First-principles data

GGA-PBEsol gives Sr₂IrCu [R3m] a volume per atom of 30 Å³/atom.

Measurements on unstrained Cs2PoI6 (Fm-3m) find a volume of 45.52 Å³/atom (diffraction). BLYP+D3 gives Cs₂PoI₆ [I4/m] (+3% (001) biaxial strain) a volume per atom of 52 Å³/atom.

GGA-PBEsol predicts that Ru₂Si [Fm-3m] (under 12 GPa pressure) has a volume per atom of 14 Å³/atom.

AM05 gives ZrTiAs [I4/mmm] a volume per atom of 17 Å³/atom.

TM gives Nb₃TiC₂Sn₂ [P3m1] a volume per atom of 15 Å³/atom.

r²SCAN predicts that HfTaF₆ [Fm-3m] (remark: doubtful: a missing or small moment may come from starting with too little spin, or none) has a volume per atom of 18 Å³/atom.

As measured, SnSe (Fm-3m) at ambient pressure has a volume of 27.27 Å³/atom (diffraction). r2SCAN+rVV10 gives SnSe [Fmm2] (under 1 GPa pressure) a volume per atom of 28 Å³/atom.

Measurements on Ca2SiO4 (P21/c) find a volume of 14.02 Å³/atom (298 K, diffraction). GGA-PBEsol gives Ca2SiO4 [Pbam] a volume per atom of 11 Å³/atom.

PET-OMat-S (machine-learned potential) predicts that PtPdSi [P4/nmm] has a volume per atom of 15 Å³/atom.

r²SCAN predicts that AgTlGeF₆ [P312] has a volume per atom of 18 Å³/atom.

HSE predicts that MgAgZn2Se4 [I-42m] has a volume per atom of 25 Å³/atom.

LDA gives Cd₂Zn₂S₃Se [Cmm2] (under uniaxial strain of +3.6% in the [010] direction) a volume per atom of 22 Å³/atom.